Task: estimate the SevenNet-0+D3(BJ) (machine-learned potential) result for a neutral tellurium vacancy (site 5 of 5) in Bi3SbSTe5 (#8) (30-site supercell, all Δμ = 0 relative to the elemental phases).
Answer: E_form 1.23 eV

Task: estimate the HSE06+D3 result for a 2D sheet of CeH2P2O6 (#164) (1 layer thick).
Answer: energy of cleavage 0.21 J/m²

Task: estimate the HSE06+D3(BJ) result for Sb2SeTe2 (#2).
Answer: calculated largest spacing between adjacent energy levels near the Fermi level 0.464 eV and calculated E_LUMO − E_HOMO 0.464 eV
In experiments on Sb2SeTe2 (R-3m), the band gap is 0.34 eV (296 K, optical transmission).

Q: What does r2SCAN meta-GGA give for the V5Mn6Ge(010) surface (#65) (thickness t = 6.0 Å) (remark: doubtful)?
A: The work function is 4.62 eV.

Task: estimate the DFT (PBEsol) result for a neutral tin vacancy in ZrPdNiSn (#216) (32-site supercell, all Δμ = 0 relative to the elemental phases).
Answer: E_form 2.52 eV

Q: What does WC give for a thin film exposing the (110) face of Mg3RhCu2 (thickness ~9 Å, In replacing the outermost Mg atoms) (remark: doubtful)?
A: The density of states N(E) averaged over approximately E_F ± 0.2 eV is 0.367 states/eV per atom.

Task: estimate the r2SCAN+rVV10 result for a neutral cobalt vacancy (next to 2 Co and 10 Ir) in Ir5Co3 (#65) (32-atom simulation cell, Ir-rich chemical potentials).
Answer: E_form 2.19 eV

Task: estimate the r2SCAN+D3(BJ)-ATM result for LaZrSbO6 (#149) (remark: doubtful).
Answer: direction-averaged hole mass m_h (harmonic mean) 2.109 m_e

Q: What does HSE06 hybrid DFT give for Zn3CdGa2N2O4 (#1)?
A: The cell volume per atom is 12.5 Å³/atom.

Q: What does DFT (PBEsol) give for Ca3S5O (#44)?
A: The formation energy from the elements is -1.46 eV per atom.

Q: What does DFT (PBEsol) give for InGaAl2P4 (#25)?
A: The calculated largest spacing between adjacent energy levels near the Fermi level is 1.418 eV and the calculated E_LUMO − E_HOMO is 1.418 eV.

Q: What does rev-vdW-DF2 give for a 2D sheet of InGaS2 (#186) (thickness of 3 layers)?
A: The energy of cleavage is 0.27 J/m².

Q: What does WC give for neutral zinc on the germanium site in Cu2ZnGeS2Te2 (#42) (supercell size: 32 atoms)?
A: The density of states N(E) averaged over approximately E_F ± 0.4 eV is 0.273 states/eV per atom.

Task: estimate the DFT (PBEsol) result for the (11-20) surface of Ti2Ru3Sb2 (R3m) (8.7 Å film).
Answer: specific surface energy 1.89 J/m²

Task: estimate the r2SCAN+D3(BJ)-ATM result for a neutral Ru-on-Pt antisite (4-fold site) in Zr2RuPt3Si4 (P-4m2) (30-atom cell, from the pure elements).
Answer: E_form 1.12 eV

Task: estimate the HSE06 hybrid DFT result for Ta2Mo2CN (#164).
Answer: calculated energy band gap 0.00 eV